Calculated properties

With r2SCAN, we obtain for cubic Au1 Ca1 Cu4 (No. 216) a Cu 3d electron count per atom (filled states) of 9.8, a mean energy of the filled copper 3d states measured from the Fermi level of -3.04 eV, an Au 5d electron count per atom (filled states) of 9.8 and a mean energy of the filled gold 5d states measured from the Fermi level of -4.75 eV.
With r2SCAN, we obtain for orthorhombic Al5 La1 Pd3 (No. 63) a V/N of 18 Å3/atom.
With r²SCAN + SOC, we obtain for tetragonal Mn1 Se1 Te4 Zn4 (No. 82) a MAE per unit volume of 0.012 MJ/m³ and a magnetic anisotropy ΔE of 0.020 meV per magnetic atom.
Calculations on orthorhombic Ba4 Po1 Se3 (No. 47) with r²SCAN + SOC yield a band gap Eg including spin-orbit coupling (r2SCAN) of 1.47 eV.
In experiments on V2O5 (Pmmn), the bulk modulus is 50 GPa. Calculations on ζ-V₂O₅ with r2SCAN yield a B0 of 64 GPa.
Calculations on monoclinic C3 V2 Zn3 Zr4 (No. 15) with r2SCAN yield a maximum ρλ over the transport axes of 42.1 ×10⁻¹⁶ Ω m².
With HSE06, we obtain for beta'-Mo₉O₂₆ a highest Mo on-site moment magnitude within atom-centered spheres of 0.15 μB.
Calculations on tetragonal Al2 Co1 Ir2 Ni1 V2 (No. 115) with r2SCAN yield a principal EFG component Vzz at the V site of 0.65 ×10²¹ V/m², an EFG asymmetry parameter η at the V site of 0.54, a size of the V NMR quadrupolar coupling CQ of 0.822 MHz, a highest V NQR frequency of 0.171 MHz, a principal EFG component Vzz at the Co site of 1.23 ×10²¹ V/m² and an EFG asymmetry parameter η at the Co site of 0.00.
Calculations on rhombohedral B2 O6 Pa1 Sr1 (No. 148) with r2SCAN yield a V/N of 14 Å3/atom.
Calculations on hexagonal Rh1 Sb1 (No. 194) with r2SCAN yield a ratio of absorption cross-section to particle volume for a small sphere suspended in water at wavelengths of 400 to 700 nm of 22 μm²/μm³ and a ratio of absorption cross-section to particle volume for a small sphere suspended in water at wavelengths of 700 to 1350 nm of 6.8 μm²/μm³.
Calculations on tetragonal Ir1 Pd3 Sb4 Sr2 (No. 115) with r2SCAN yield a ratio of absorption cross-section to particle volume for a small sphere suspended in water at wavelengths of 400 to 700 nm of 28 μm²/μm³ and a ratio of absorption cross-section to particle volume for a small sphere suspended in water at wavelengths of 700 to 1350 nm of 6.2 μm²/μm³.
Calculations on orthorhombic Ba1 Ga1 Pt2 (No. 59) with r2SCAN yield a reflectance at 450 nm of 47 %, a reflectance at 550 nm of 55 %, a reflectance at 633 nm of 60 % and a reflectance at 650 nm of 59 %.
With r2SCAN, we obtain for monoclinic Al1 Au6 Zn2 (No. 12) a B0 of 128 GPa.
Calculations on cubic As1 Au1 Cl6 Fr2 (No. 225) with r²SCAN + SOC yield a SOC-induced valence-band spin splitting of 0.00 meV, a linear spin-splitting coefficient for holes of 0.00 eV Å, a conduction-band spin splitting Δc of 0.00 meV and a spin-splitting coefficient αCB of 0.00 eV Å.
With r2SCAN, we obtain for NiRhPt (Cm) a shear modulus of 108 GPa, a tensile modulus of 281 GPa, a Poisson ratio of 0.30, a ρ of 14.7 g cm⁻³, a B of 237 GPa and a universal elastic anisotropy index of 0.41.
With r2SCAN, we obtain for MgGa3Al2 (Cmmm) an ωp of 10.19 eV, a Fermi-surface rms average of vF of 13.9 ×10⁵ m/s, a resistivity–mean free path product (ρλ) of 6.89 ×10⁻¹⁶ Ω m², a smallest intraband plasma frequency of 9.64 eV, a maximum Drude plasma frequency of 10.62 eV and an electrical resistivity times electron mean free path (ρ·λ) for transport along the best axis of 6.41 ×10⁻¹⁶ Ω m².
Calculations on triclinic Ag1 Cu2 F8 Ru1 (No. 2) with r2SCAN yield a Nv at 300 K of 1.3e+20 per cm³, a splitting between the top valence band and the next same-spin band of 0.12 eV and an energy distance to the opposite-spin VBM of 0.27 eV.
Calculations on hexagonal Au2 Ba2 P1 Sn1 (No. 187) with r2SCAN yield a NN Au–P separation of 2.65 Å, a NN Au–Sn separation of 2.65 Å and a NN Ba–Au separation of 3.45 Å.
Calculations on rhombohedral Au1 Ba6 Pd2 Pt1 (No. 146) with r2SCAN yield a density of states at the Fermi energy including spin-orbit interaction of 0.63 per eV per atom.
Experiment gives CuWO4 (P-1) an ordered moment of 0.67 μB (for Cu). Calculations on monoclinic wolframite-type CuWO4 (P2/c) with r2SCAN yield a maximum integrated spin magnetization within an atomic sphere of 0.68 μB.
With r²SCAN + SOC, we obtain for tetragonal Co4 Si2 Zr1 (No. 136) a MAE per unit volume of 0.92 MJ/m³, a magnetic anisotropy ΔE of 0.13 meV per magnetic atom, an anisotropy field of 3.0 T, a magnetic hardness parameter of 1.40, an upper bound on (BH)_max of 117 kJ/m³ and a spin magnetization of 0.77 T.
Calculations on BaAg2Au (R-3m) with r2SCAN yield a density of states at the Fermi level of 0.40 per eV per atom.
With r2SCAN, we obtain for tetragonal Ba3 O5 Sc2 Te1 (No. 123) an in-plane (ab) electron effective mass of 0.82 mₑ and an electron effective mass along [001] of 0.40 mₑ.
Calculations on triclinic Ir2 Ni2 Rh3 (No. 2) with r2SCAN yield a density of states at the Fermi level of 1.29 per eV per atom.